Calculated properties

NaCuBrI (P3m1, no. 156) by evGW0@PBEsol -> calculated bandgap 2.9 eV
Pb2Bi2S5, sheet, two layers, turned 180°, S over S by sX-LDA -> calculated bandgap 1.1 eV
TaMoRhCu₅ (Cm, no. 8), 2 + 2 superlattice by r2SCAN -> calculated bandgap 0.0 eV
CsSnClBr₂ (Amm2, no. 38) by HSE06 -> calculated bandgap 0.6 eV; vs lab value: CsSnClBr2 (alloy, Pm-3m): band gap 2.1 eV (diffuse reflectance)
BaSrMg₂O₈ (C2, no. 5), 2 + 2 superlattice by DD-r2SCANH -> calculated bandgap 5.4 eV
3R-molybdenum diselenide by TASK -> calculated bandgap 1.2 eV; vs lab value: MoSe2 (3-layer polytype, R3m): optical gap 1.4 eV (nanostructure, 2 layers, 4 K, photoluminescence)
Sr₂LiCuP₂ (Pmm2, no. 25), 2 + 2 superlattice by rMS-RPBEl (remark: doubtful: the gap is so narrow that the bands may be crossed or inverted) -> calculated bandgap 0.0 eV
MgCdTe₂ (Pmmm, no. 47), 3 + 3 superlattice by PBEsol -> calculated bandgap 0.0 eV
Sr₂Ag₂AsBi (P3m1, no. 156) by r2SCAN (remark: doubtful) -> calculated bandgap 0.0 eV
PbSeS (P4/mbm), 1 + 1 superlattice by revTPSS -> calculated bandgap 0.0 eV
Ru2Ni4Al2C (P4/mmm) by TPSS -> calculated bandgap 0.0 eV
U₂BiSbTe₂ (P2₁/m, no. 11), 2 + 2 superlattice by HSE06 -> calculated bandgap 0.0 eV
Rb₂Sn₂AsBi (P3m1, no. 156) by AM05 (remark: doubtful: the gap is so narrow that the bands may be crossed or inverted) -> calculated bandgap 0.1 eV
Sc₄As₂BiSb (R3̄m, no. 166), 1 + 1 superlattice by r2SCAN+rVV10 -> calculated bandgap 0.0 eV
YNiCuZn (R3m, no. 160) by PBEsol+DMFT -> calculated bandgap 0.0 eV
Cu₂GeTeSe₂ (Cmc2₁, no. 36) by HSEsol -> calculated bandgap 0.7 eV